Experimentally, unstrained Cs2TeCl6 (Fm-3m) has a volume of 31.65 Å³/atom (diffraction). Calculations on vacancy-ordered double perovskite cesium hexachlorotellurate(IV) (+2% (001) biaxial strain) with r2SCAN yield a volume of 33.5 Å³ per atom.
Calculations on BiP6 (C2/m) with PBEsol yield a mean distance from the P site to its 6 nearest neighbours of 2.603 Å.
Calculations on ordered NbW0.5Mo0.5Se4 (Pmm2) (uniaxially strained by -1.5% along [001]) with PBE (remark: doubtful: the average over energy may be far from the value at the Fermi level itself, and can even change the other way) yield a density of states within about 0.4 eV of the Fermi level of 0.468 states/eV per atom.
With PBE+U, we obtain for Fe2Mn3V4O18 (P-1) a computed gap between filled and empty bands at the mesh's k-points, which can be wider than the band gap (0 if under 0.1 eV) of 0.63 eV.
Calculations on ordered Hf1.5Ti1.5C2 (P3m1) with MACE-MPA-0 (machine-learned potential) (remark: without LO-TO splitting) yield a highest zone-center phonon frequency of 589 cm⁻¹.
When unstrained Nb5N6 (P63/mcm) is measured, the volume is 11.02 Å³/atom (diffraction). Calculations on Nb5N6 (P63/mcm) (+2.4% uniaxial strain along [11-20]) with PBEsol yield a volume of 11.0 Å³ per atom.
In the lab, NaHF2 (R-3m) shows a highest zone-centre phonon of 1500 cm⁻¹ (A2u, HF2 asymmetric stretch, broad band, vibrational and neutron spectroscopy). Calculations on NaHF2 (R-3m) with PBE (remark: without LO-TO splitting) yield a highest zone-center phonon frequency of 1475 cm⁻¹.
With PBE, we obtain for cubic double perovskite La2MnCoO6 a density of states within about 0.2 eV of the Fermi level of 0.467 states/eV per atom and a largest spin moment on one atom of 2.555 μB.